DFT results

At the MACE-MPA-0 (machine-learned potential) level, GeTiO4 in P21/c, monoclinic shows a volume of 10 Å³/atom.
At the PBE level, ScMnGa3 in P4/mmm, tetragonal shows a volume of 16 Å³/atom.
According to MACE-MPA-0 (machine-learned potential), Mn2Al2PbSi in P4mm, tetragonal has a volume of 16 Å³/atom.
According to PBE0@PBE, B1 LiF (at a pressure of 2.5 GPa) has a calculated smallest direct gap of 12.77 eV. In experiments on LiF (NaCl structure, Fm-3m) at ambient pressure, the band gap is 13.6 eV.
According to AM05, Zn2SSe in P-4m2, tetragonal has a calculated smallest direct gap of 1.629 eV.
At the PBE+D3(BJ) level, BaNa2S2 in P-3m1 (on the lattice of BaAg2S2) (remark: doubtful: the cell isn't fully relaxed) shows a mean electron mass of 0.61 m_e.
At the PBEsol level, h-BN in P63/mmc (-0.8% uniaxial strain along [11-20]) shows a mean electron mass of 0.52 m_e.
According to LDA, MoPt2Si3 in Pmc21, orthorhombic has a volume of 14 Å³/atom. In the lab, it shows a volume of 14.57 Å³/atom (293 K, diffraction).
According to MACE-MPA-0 (machine-learned potential), MgSnCSe in R3m, rhombohedral ([11-20] axis strained uniaxially by -1.6%) (remark: without LO-TO splitting) has a top optical phonon of 584 cm-1.
At the PBEsol level, NaBiTi2O6 in R3, rhombohedral ([0001] axis strained uniaxially by +1.6%) shows a volume of 12 Å³/atom.
According to r2SCAN, Ba2LaRuO6 in R-3, rhombohedral has an energy of formation of -2.7 eV/atom.
According to PBE0@PBE, SrBaZr2O6 in P4/mmm, tetragonal (+1.5% strain along [100], no Poisson relaxation) has a calculated band gap of 5.7 eV.